Simulation summary

Calculations on ZrGeO$_4$ (zirconium germanate) (C2/m, no. 12) with rigid-ion Morse (force field) (remark: doubtful: it relaxed to a cell whose proportions differ from the given one's by over 8%) yield an atomic volume of 12.7 Å³ per atom. As measured, ZrGeO4 (I41/a) has a volume of 10.41 Å³/atom (diffraction).
With PET-OMat-S (machine-learned potential), we obtain for BiSbMnFeO6 (R3) an atomic volume of 13.0 Å³ per atom.
With DFT-PBEsol, we obtain for Ni$_4$ThYB$_4$C$_2$ (Cmmm, no. 65) an atomic volume of 10.9 Å³ per atom.
With PET-MAD-S 1.6+D3(BJ) (machine-learned potential), we obtain for WSSe (P3m1, no. 156) an atomic volume of 19.3 Å³ per atom.
With PET-MAD-S 1.6 (machine-learned potential), we obtain for ordered Ti$_{0.5}$Zr$_{0.5}$ (Pmmn, no. 59) an atomic volume of 20.7 Å³ per atom.
Calculations on ordered Si$_{0.5}$Ge$_{0.5}$O$_2$ (P2$_1$, no. 4) with DFT-PBEsol yield an atomic volume of 15.6 Å³ per atom.
Calculations on SnTiSr$_2$O$_6$ (I4/m, no. 87) with MACE-MPA-0+D3(BJ) (machine-learned potential) yield an atomic volume of 12.7 Å³ per atom.
With DFT-PBE, we obtain for TaHf$_2$Si$_9$C$_{12}$ (P31m, no. 157) an atomic volume of 11.7 Å³ per atom.
With MACE-MPA-0 (machine-learned potential), we obtain for GaSb (gallium antimonide) (I-4m2, no. 119) an atomic volume of 29.8 Å³ per atom.
Calculations on Al$_2$CaGe$_2$ (P-3m1, no. 164) with PET-MAD-S 1.6 (machine-learned potential) yield an atomic volume of 21.6 Å³ per atom. As measured, Al2CaGe2 (P-3m1) has a volume of 21.68 Å³/atom (293 K, diffraction).
With PBE+D3(BJ), we obtain for 3R-zirconium dichloride (R3m, no. 160) an atomic volume of 20.9 Å³ per atom. As measured, ZrCl2 (R3m) has a volume of 21.33 Å³/atom (diffraction).
Calculations on ordered CoGe$_{0.5}$Si$_{0.5}$ (P2$_1$, no. 4) with DFT-PBEsol yield an atomic volume of 11.4 Å³ per atom.
Calculations on HfTi3N4 (C2/m) with optB88-vdW yield an atomic volume of 10.1 Å³ per atom.
Calculations on Sn$_4$Ge$_2$PbSi (Pm, no. 6) with DFT-PBEsol yield an atomic volume of 30.2 Å³ per atom.
Calculations on GaAl$_2$B$_3$N$_3$P$_3$ (P-62m, no. 189) with DFT (LDA) yield an atomic volume of 14.3 Å³ per atom.
With PET-OMat-S (machine-learned potential), we obtain for Si$_5$C$_3$Ge$_2$ (Cm, no. 8) an atomic volume of 14.1 Å³ per atom.